Calculated properties

| Formula | Symmetry | Case | Functional | Remark | Result | expt. |
|---|---|---|---|---|---|---|
| Cd3SnTe4 | P4/mmm | - | LAK | doubtful: it includes the strain energy of another functional's geometry | formation energy per atom -0.27 eV per atom | - |
| trigonal Al₃GaSb₄ | P3m1 | - | PBEsol | - | effective mass of electrons 0.07 mₑ | - |
| BN | F-43m | +0.5% biaxial strain in the (001) plane | MACE-MPA-0 (machine-learned potential) | - | volume per atom 6.0 Å³ per atom | unstrained BN (F-43m): volume 5.91 Å³/atom (diffraction) |
| CaF2 | Fm-3m | - | PBEsol | without LO-TO splitting | maximum zone-center phonon frequency (no LO-TO splitting) 320 cm-1 | highest zone-centre phonon 320 cm⁻¹ (fluorite, Raman spectroscopy) |
| BeZn2S2Se | P3m1 | +3% biaxial strain in the (0001) plane | PBEsol | - | εzz (z normal to the (0001) plane) -1.673 % | - |
| B3 BeS | - | - | GW (G0W0@PBE) | - | calculated energy band gap 4.44 eV | band gap 5.5 eV |
| B2 AlNi | - | - | PBEsol | - | volume per atom 11.7 Å³ per atom | volume 11.96 Å³/atom (diffraction) |
| B1 PbSe | - | - | PBEsol | - | isotropic shear modulus μ (Hill approximation) 30.10 GPa; Young's modulus (Voigt–Reuss–Hill average) 76.12 GPa; elastic stiffness c11 138.5 GPa; elastic stiffness c12 11.60 GPa; elastic stiffness c44 17.31 GPa; isotropic Poisson ratio (VRH) 0.265 | shear modulus 25.4 GPa, Young's modulus 64.3 GPa (polycrystal, resonant ultrasound spectroscopy), C11 117.8 GPa (cubic, single crystal, 298 K), C12 19.8 GPa (rock salt, 195.8 K), C44 15.91 GPa (298 K), Poisson's ratio 0.29 (rock salt, ultrasonic sound velocity) |
| beta-cristobalite O₂Si | I4̄2d | (001) in-plane biaxial strain of +1% | PBEsol | - | εzz (z normal to the (001) plane) -0.357 % | - |
| tetragonal Mo₂Nb | I4/mmm | - | PBEsol | - | formation energy per atom -0.11 eV per atom | - |
| trigonal La₂STe₂ | P3̄m1 | - | SevenNet-l3i5 (machine-learned potential) | - | volume per atom 36.2 Å³ per atom | - |
| cubic SiTi | Fm3̄m | - | PBEsol | - | calculated density 3.944 g/cm^3; mean distance to the closest neighbouring atom 2.519 Å; lattice parameter a 5.039 Å; mean distance d_avg of the 6 nearest atoms from the Si site 2.519 Å | SiTi (orthorhombic, Pnma): density 4.34 g/cm³ (printed as specific gravity) |
| NbIr | Pmma | - | PBEsol | - | calculated density 15.14 g/cm^3; mean distance to the closest neighbouring atom 2.743 Å; lattice parameter a 4.556 Å; b 2.819 Å; c-axis lattice parameter 4.871 Å; mean distance d_avg of the 12 nearest atoms from the Nb site 2.814 Å | NbIr (L1_0, P4/mmm): density 15.2 g/cm³ |
| tetragonal C₃Si₂Ti | I4̄m2 | - | PBEsol on HSE06 bands+SOC | - | directionally averaged electron mobility at 300 K 66.84 cm2/V·s; basal-plane electron mobility at 300 K 96.45 cm2/V·s; electron mobility (∥ c, 300 K) 7.613 cm2/V·s; average electron mobility in the strained plane at 300 K 96.45 cm2/V·s; electron mobility μ⊥ (perpendicular to the strained plane, T = 300 K) 7.613 cm2/V·s | - |
| cubic Ir₃Rh | Pm3̄m | - | PBEsol | - | polycrystalline longitudinal sound velocity 5.744 km/s; transverse sound velocity vt of the polycrystalline aggregate 3.332 km/s; Debye characteristic temperature from elastic data 457.6 K | - |
| ceria (CeO₂) | Fm3̄m | (001) in-plane biaxial strain of -0.75% | HSEsol | - | calculated smallest direct gap 3.692 eV | unstrained CeO2 (cubic fluorite, Fm-3m): smallest direct gap 3.27 eV (powder, UV-vis absorption) |
| MgO | Fm-3m | - | PBE | without LO-TO splitting | maximum zone-center phonon frequency (no LO-TO splitting) 368 cm-1 | highest zone-centre phonon 396 cm⁻¹ (rocksalt, single crystal, 300 K, infrared spectroscopic ellipsometry) |
| cooperite (PtS) | - | under uniaxial strain of +0.5% in the [001] direction | SevenNet-0 (machine-learned potential) | - | elastic strain energy 0.179 meV atom⁻¹; uniaxial stress σ (positive in tension) 0.618 GPa | - |
| hawleyite (CdS) | - | (001) in-plane biaxial strain of -1.2% | PET-OMAD-S (machine-learned potential) | - | elastic strain energy 1.068 meV atom⁻¹; ⟨σ∥⟩ (tension positive) -0.573 GPa | - |
| Nb2CSn MAX phase | P63/mmc | - | PBE+SOC | - | calculated energy band gap 0.00 eV | band gap 0 eV (a metal, no gap) |
| layered LiO₂Rh | - | - | PW91 | - | volume per atom 9.7 Å³ per atom | - |
| KNa2CuO2 | I4mm | - | PET-OMat-S+D3(BJ) (machine-learned potential) | - | volume per atom 16.6 Å³ per atom | - |
| cubic Li₂Se | Fm3̄m | at the lattice parameters of Li₂S | PBEsol | - | directional harmonic mean hole mass ⟨1/mh*⟩⁻¹ 0.511 mₑ | - |
| orthorhombic GePd₂Si | Pmm2 | - | PBEsol | - | isotropic Poisson ratio (VRH) 0.366; polycrystalline longitudinal sound velocity 4.982 km/s; transverse sound velocity vt of the polycrystalline aggregate 2.291 km/s; Debye characteristic temperature from elastic data 313.9 K | - |